Computed values

Compound & Space group & Method & Cell volume per atom [Å³/atom] & experiment \\
\hline
BaAl$_{2}$Po$_{4}$ & I422 & DFT (LDA) & 35.6 & - \\
YTiNbIr$_{2}$ & I$\bar{4}$m2 & PET-OMAD-S (machine-learned potential) & 19.4 & - \\
B1 TiC & - & DFT-PBEsol & 9.9 & volume = 10.13 Å³/atom (diffraction) \\
Al$_{2}$PAs & P2$_{1}$/m & DFT-HSE06 & 22.4 & - \\
MgAl$_{2}$Se$_{2}$S$_{2}$ & C2 & DFT-HSE06 & 23.5 & - \\
Hf$_{4}$MoIr$_{3}$ & Fmmm & MACE-MPA-0 (machine-learned potential) & 17.5 & - \\
SnGeSb$_{4}$Te$_{8}$ & Pm & rVV10 & 33.6 & - \\
TiNb$_{2}$Mo & F$\bar{4}$3m & DFT (LDA) & 16.2 & - \\